Simulation summary

Fe4NiPd2Au (space group P4/mmm) by r²SCAN -> volume 13.4 Å³/atom
Y4Os3Ga5 (space group Amm2) by r²SCAN -> volume 18.3 Å³/atom
AlPO4 tridymite (space group P6_3mc) by r²SCAN -> volume 17.5 Å³/atom; vs experiment: AlPO4 (P3221): volume 12.88 Å³/atom (298 K, diffraction)
BiThTe2 (space group P-3m1) by r2SCAN+rVV10 -> volume 39.1 Å³/atom
FeMoO4 (space group F-43m) by r²SCAN -> volume 25.4 Å³/atom
GdPtCuZn3 (space group R3m) by r2SCAN+rVV10 -> volume 15.2 Å³/atom
LiCa4B3N6 (space group Im-3m) by r2SCAN+rVV10 -> volume 12.6 Å³/atom; vs experiment: volume 12.86 Å³/atom (diffraction)
Li3Ca4Zn5 (space group P-6m2) by GGA-PBE -> volume 22.0 Å³/atom
Cs2AgNbS4 (space group Fddd) by r2SCAN+rVV10 -> volume 31.3 Å³/atom; vs experiment: volume 32.21 Å³/atom (diffraction)
BaThO3 (space group R-3c) by r²SCAN -> volume 18.4 Å³/atom; vs experiment: BaThO3 (Pm-3m): volume 17.98 Å³/atom (diffraction)
ω-Hf by r²SCAN -> volume 22.1 Å³/atom; vs experiment: Hf (P63/mmc): volume 22.38 Å³/atom (diffraction)
Mn3FeGaCrO8 (space group R3m) by r2SCAN+U -> volume 11.0 Å³/atom